DFT results

Task: estimate the HSE06 result for ScZn4Al (F-43m) (remark: without LO-TO splitting).
Answer: highest zone-center phonon frequency 267 cm-1

Task: estimate the r²SCAN result for NiV$_2$Te$_4$ (No. 12).
Answer: calculated band gap 0.00 eV

Task: estimate the PBEsol result for ordered MgHf$_{0.5}$Ti$_{0.5}$N$_2$ (No. 10).
Answer: formation energy -1.52 eV/atom

Task: estimate the GAM result for ordered Si$_{0.5}$Ge$_{0.5}$ (No. 146) (P = 2.5 GPa).
Answer: volume 19.6 Å³/atom

Task: estimate the PBEsol result for CsO$_3$Br (No. 160).
Answer: shear modulus (Hill average) 10.63 GPa, Young's modulus (Hill average) 26.68 GPa, elastic constant C11 38.76 GPa, elastic constant C12 12.47 GPa and elastic constant C13 9.87 GPa

Q: What does PBEsol give for LaY2NO2 (P-3m1) (on the lattice of LaSc2NO2)?
A: The phonon-limited resistivity at 300 K is 10.8 μΩ cm.

Task: estimate the PET-MAD-S 1.6+D3(BJ) (machine-learned potential) result for NaLi2Zr3Rh3Sn3 (Imm2) (at 9 GPa).
Answer: lowest optical phonon at the zone centre (negative if imaginary) 87.66 cm⁻¹

Q: What does r²SCAN give for Ti3Ru5 (P-6m2)?
A: The volume is 14.5 Å³/atom.

Q: What does PBEsol give for Cs$_2$PbCl$_2$Br$_2$ (No. 139)?
A: The bulk modulus is 17 GPa.

Q: What does v2-sregTM give for ScPdAs (No. 216)?
A: The hole mass (harmonic mean over directions) is 0.207 m_e.

Q: What does r2SCAN-L give for Ta$_3$V$_2$CN$_4$ (No. 187)?
A: The formation energy is -1.06 eV/atom.

Q: What does SevenNet-0 (machine-learned potential) give for Cd2PbSiPAs3 (P1)?
A: The shear modulus (Hill average) is 8.92 GPa, the Young's modulus (Hill average) is 25.10 GPa, the highest zone-centre vibration of the computed cell is 409.9 cm⁻¹, the Poisson's ratio (Hill average) is 0.407, the longitudinal speed of sound in a polycrystal is 3.244 km/s and the transverse speed of sound in a polycrystal is 1.285 km/s.

Task: estimate the HISS result for Bi$_2$SiO$_5$ (bismuth metasilicate) (No. 36) ((100) biaxial strain, ε$_∥$ = -1.5%, ε$_⊥$ = 0).
Answer: calculated smallest direct gap 4.773 eV

Task: estimate the r²SCAN result for HgGa$_4$Sb$_4$Te (No. 160) (uniaxially strained by -1% along [11$\bar{2}$0]).
Answer: lowest optical phonon at the zone centre (negative if imaginary) 20.32 cm⁻¹

Task: estimate the PBEsol result for AgCu2PS4 (I-42m).
Answer: lowest optical phonon at the zone centre (negative if imaginary) 34.43 cm⁻¹, mean lattice thermal conductivity at 300 K 1.420 W/(m K), lattice thermal conductivity across the c axis at 300 K 1.508 W/(m K), lattice thermal conductivity along the c axis at 300 K 1.245 W/(m K) and mean lattice thermal conductivity at 300 K with a single isotope of each element 1.424 W/(m K)

Task: estimate the HSE06 result for D03 Fe$_3$Ge ((110)-plane biaxial strain: +3%) (remark: doubtful: the cells may be in different spin or electronic states, so their differences needn't come from the stated change).
Answer: volume 12.8 Å³/atom
As measured, unstrained Fe3Ge (P63/mmc) has a volume of 12.21 Å³/atom (diffraction).